Calculated properties

trigonal GeSb₄Te₇ by r2SCAN+rVV10 => calculated max. energy gap near EF 0.321 eV, calculated energy gap between occupied and unoccupied states 0.321 eV; vs measured: GeSb4Te7 (amorphous): optical gap = 0.5 eV (film, optical transmission)
B1 LiCl by HSE06@PBE => calculated max. energy gap near EF 7.873 eV, calculated energy gap between occupied and unoccupied states 7.873 eV; vs measured: band gap = 9.4 eV
2H-CuInO2 in P63/mmc, neutral In vacancy, 32-atom cell by PBE0 => calculated max. energy gap near EF 0.782 eV, calculated energy gap between occupied and unoccupied states 0.000 eV, total spin moment ms of the cell 3 μB, maximum spin magnetic moment on a single atom 0.303 μB
Y₂ScAlO₆ in R3, neutral vacant Y site (site 2 of 2), 40-atom cell by DFT-r2SCAN => calculated max. energy gap near EF 4.772 eV, calculated energy gap between occupied and unoccupied states 0.042 eV
BaSrTi₂O₆ in Imm2, neutral vacant Ti site, 30-atom cell by HSEsol => calculated max. energy gap near EF 2.485 eV, calculated energy gap between occupied and unoccupied states 0.000 eV, total spin moment ms of the cell 4 μB, maximum spin magnetic moment on a single atom 0.455 μB; vs measured: BaSrTi2O6 (alloy, Pm-3m): band gap = 3.46 eV (film, optical absorption edge)
CdZn₃S₂Se₂ in P3m1, neutral vacant Cd site, 32-atom cell by PBE+D3(BJ) => calculated max. energy gap near EF 1.336 eV, calculated energy gap between occupied and unoccupied states 0.000 eV
CdZnTe2 in P3m1, neutral Cd vacancy, 36-atom cell by DFT-PBEsol => calculated max. energy gap near EF 0.794 eV, calculated energy gap between occupied and unoccupied states 0.000 eV
Hf₃SSe₅ in P3m1 by DFT (LDA) => calculated max. energy gap near EF 0.351 eV, calculated energy gap between occupied and unoccupied states 0.351 eV
Mg₂Zn₂S₃Se in P3m1, neutral vacant S site (next to 1 Mg and 3 Zn), 32-atom cell by HSE06@PBE => calculated max. energy gap near EF 2.727 eV, calculated energy gap between occupied and unoccupied states 2.727 eV
2H graphite (C), substitutional Li dopant (site 1 of 2), 3.57% Li by DFT-HSE06 (remark: doubtful) => calculated max. energy gap near EF 0.437 eV, calculated energy gap between occupied and unoccupied states 0.437 eV; vs measured: undoped C (graphite, P63/mmc): band gap = 0.0 eV (0 K)
ordered W₀.₅Mo₀.₅O₃ in P4/n, neutral Mo antisite on the W site, 32-atom cell by DFT-r2SCAN => calculated max. energy gap near EF 1.026 eV, calculated energy gap between occupied and unoccupied states 1.026 eV
Ga₃Al₃P₅As in Pmm2, Si at the P position (site 1 of 3), 1 in 10 by HSE06+D3(BJ) => calculated max. energy gap near EF 1.493 eV, calculated energy gap between occupied and unoccupied states 0.000 eV